According to r2SCAN meta-GGA, In3Al2P4Sb in R3m (remark: without LO-TO splitting) has a highest phonon wavenumber at q = 0 (without LO–TO splitting) of 439 cm^-1.
According to r²SCAN+rVV10, FePt in Amm2 has a density of states N(E) averaged over approximately E_F ± 0.2 eV of 0.563 states/eV per atom, a spin polarization near the Fermi level of -46.18 % and a maximum site-projected spin moment of 3.222 Bohr magnetons. When FePt (CuAuI type, P4/mmm) is measured, the ordered moment is 2.8 μB (for Fe, 300 K, ordered, moment parallel to c, neutron diffraction).
At the DFT-LDA level, NiPTe in P3m1 shows a density of states N(E) averaged over approximately E_F ± 0.2 eV of 0.420 states/eV per atom and an average band velocity magnitude at E_F of 7.443 10⁵ m/s.
According to PET-OMat-S (machine-learned potential), Sr2HfO4 in Pbam (+3% biaxial strain in the (001) plane) has a V/N of 16 Å3/atom.
According to DFT (PBEsol), In5GaAsPSb4 in Cm (+1% uniaxial strain along [100], other dimensions held) has a strain energy of 0.697 meV atom⁻¹ and a σ_uniaxial (tensile > 0) of 0.721 GPa.
At the vdW-DF level, TiAuZn2 in F-43m shows a density of states N(E) averaged over approximately E_F ± 0.2 eV of 0.553 states/eV per atom and an average band velocity magnitude at E_F of 3.676 10⁵ m/s.
At the r²SCAN+SOC level, Ca4N2HBr in R-3m shows a CBM effective mass of 0.82 m_0.
According to HSE06+D3, SO2 in Aea2 (remark: doubtful: two programs disagree under rVV10) has a V/N of 19 Å3/atom. In experiments on SO2 (Aea2), the volume is 18.45 Å³/atom (143 K, diffraction).